First-principles data

[r²SCAN] Ti-Pb compound Ti2Pb (P6_3/mmc, No. 194): average volume per atom = 19.0 Å^3/atom
[HISS] NbMoN (niobium molybdenum nitride) (P4/nmm, No. 129): average volume per atom = 12.1 Å^3/atom
[BEEF-vdW] Ti-Pd compound Ti3Pd5 (P4/mmm, No. 123), biaxial ε_∥ = +1.6%, (110) plane: average volume per atom = 16.2 Å^3/atom
[HSE06] La2Cu (P-3m1): average volume per atom = 30.8 Å^3/atom
[r²SCAN] BaGeF4 (Amm2, No. 38): average volume per atom = 18.1 Å^3/atom
[r²SCAN] Ru5Pt (P-6m2): average volume per atom = 13.8 Å^3/atom
[LDA] Y2SbO2 (I4/mmm): average volume per atom = 18.5 Å^3/atom
[r²SCAN] CaAs2 (calcium arsenide) (P2_1/m, No. 11): average volume per atom = 23.2 Å^3/atom
[PET-OMAD-S (machine-learned potential)] CaCd2Sb2 (calcium cadmium antimonide) (P-3m1, No. 164), at 8 GPa: average volume per atom = 24.3 Å^3/atom; vs experiment: CaCd2Sb2 (P-3m1) at ambient pressure: volume 28.44 Å³/atom (diffraction)
[PET-OMat-S (machine-learned potential)] ScHfZr2 (P4/mmm): average volume per atom = 23.1 Å^3/atom
[PBEsol] face-centered cubic Au, biaxial ε_∥ = -3%, (111) plane: average volume per atom = 16.6 Å^3/atom; vs experiment: unstrained Au (Fm-3m): volume 16.96 Å³/atom (diffraction)
[PBEsol+SOC] K3ClBr2 (P-3m1): average volume per atom = 33.5 Å^3/atom
[GAM] CsPN2 (Fd-3m, No. 227): average volume per atom = 14.1 Å^3/atom
[PBEsol] Cu2HgZrSe2Te2 (Fmm2, No. 42), biaxial ε_∥ = +1%, (100) plane: average volume per atom = 26.6 Å^3/atom
[PBEsol] RbCsAg4P2 (I-4m2): average volume per atom = 31.2 Å^3/atom
[HSE06] YAsTe (P4/nmm, No. 129), at 4.5 GPa: average volume per atom = 23.5 Å^3/atom
[PBEsol] hexagonal-diamond Ge (P63/mmc): average volume per atom = 23.0 Å^3/atom; vs experiment: Ge (Fd-3m): volume 22.63 Å³/atom (diffraction)
[PET-MAD-S 1.6 (machine-learned potential)] La4Cu3Ge (lanthanum copper germanide) (Pmm2, No. 25): average volume per atom = 25.2 Å^3/atom
[LDA] CuAgGa2Br8 (copper silver gallium bromide) (C2, No. 5), at 4.5 GPa: average volume per atom = 23.8 Å^3/atom
[GFN1-xTB (tight binding)] zinc-blende SiGe (F-43m): average volume per atom = 23.1 Å^3/atom
[PET-OMAD-S (machine-learned potential)] GeSi5 (Imm2, No. 44): average volume per atom = 20.4 Å^3/atom
[HSE06] Mo-Ir compound MoIr5 (Cmmm, No. 65), at 4 GPa: average volume per atom = 14.0 Å^3/atom
[PBEsol] AgIn2PSe2 (I-4m2), +0.5% biaxial strain in the (001) plane: average volume per atom = 26.7 Å^3/atom
[r²SCAN] Rb2MnGeS4 (I-42m, No. 121): average volume per atom = 25.9 Å^3/atom